| crystal | space group | case | method | remark | calculated energy band gap [eV] | measured |
|---|---|---|---|---|---|---|
| Mg2GeTe4 | I-42m, No. 121 | - | revTPSS | - | 1.0 | - |
| WNi3 | Pmmn, No. 59 | - | r2SCAN | - | 0.0 | - |
| BiSbS3 | - | 2D sheet | LDA | - | 0.6 | - |
| Cs2NbI6 | Fm-3m, No. 225 | - | SCAN+rVV10 | doubtful: a missing or small moment may come from starting with too little spin, or none | 0.0 | - |
| YLu2Sc3Pd6 | Immm, No. 71 | +0.5% axial strain in the [001] direction | HSE06 | - | 0.0 | - |
| TaCu6Al5 | Cmmm | - | HSE06 | - | 0.0 | - |
| Ge9Sn | I-4, No. 82 | (001) biaxial strain, ε = +0.8% | HSE06 | doubtful | 0.4 | Ge0.9Sn0.1 (alloy, Fd-3m): smallest direct gap = 0.53 eV (film, 59 nm, 82 K, photovoltage spectroscopy) |
| PuPt3 | P4/mmm, No. 123 | - | PBEsol+SOC | not the ground state | 0.0 | PuPt3 (AuCu3 type, Pm-3m): band gap = 0 eV (metallic, no gap) |
| BaLiZnAl | R3m | on the lattice of BaCuZnAl | vdW-DF | - | 0.0 | - |
| ScMnCl5 | C2/c, No. 15 | ↑↓↑↓ spin order | HSE06 | doubtful: the step to a band edge, which was taken from another method's bands, may not hold here | 4.5 | - |
| In2Al3As4P | I-4m2 | - | HSE06 | - | 1.8 | - |
| Ag2TiCl6 | R-3, No. 148 | lattice parameters set to Ag2ZrCl6 values | evGW@r2SCAN | - | 4.4 | - |
| C4Br2F6Te | C2/c | - | AM05 | - | 2.5 | - |
| CuSn2O3 | P4mm | on the lattice of CdSn2O3 | LDA | - | 0.0 | - |
| ZrVF6 | I4/mmm, No. 139 | - | r2SCANh | - | 2.7 | - |
| ScPtAgAl | F-43m | - | HSEsol+SOC | - | 0.0 | - |
| Y3GaO6 | Cmc21, No. 36 | (001) biaxial strain, ε = +2% | HSE06 | - | 5.2 | unstrained Y3GaO6 (Cmc21): band gap = 5.49 eV (powder, UV-visible absorption) |
| SrGe2Sb2 | R-3m, No. 166 | lattice parameters set to SrSn2Sb2 values | r2SCAN | - | 0.0 | - |
| MgAu2F8 | I422, No. 97 | - | HSE06 | - | 3.9 | - |
| chalcopyrite CdSnAs2 | I-42d, No. 122 | (001) in-plane biaxial strain of +3%, no out-of-plane cell relaxation | AM05 | - | 0.0 | unstrained CdSnAs2 (chalcopyrite, I-42d): band gap = 0.26 eV (298 K) |
| UAsS | I4/mmm | - | HSE06 | - | 0.0 | UAsS (P4/nmm): band gap = 0 eV (a metal, no gap) |
| Pb2ZnS2Se | Cmc21, No. 36 | (001) biaxial strain, ε = -1.5% | mTASK | - | 2.3 | - |
| C2H4P4 | Cc | at 3 GPa | rVV10 | - | 1.0 | - |
| TaPd9Ga2 | I4/mmm | I4/mmm order with 67% unlike pairs | r2SCAN | - | 0.0 | - |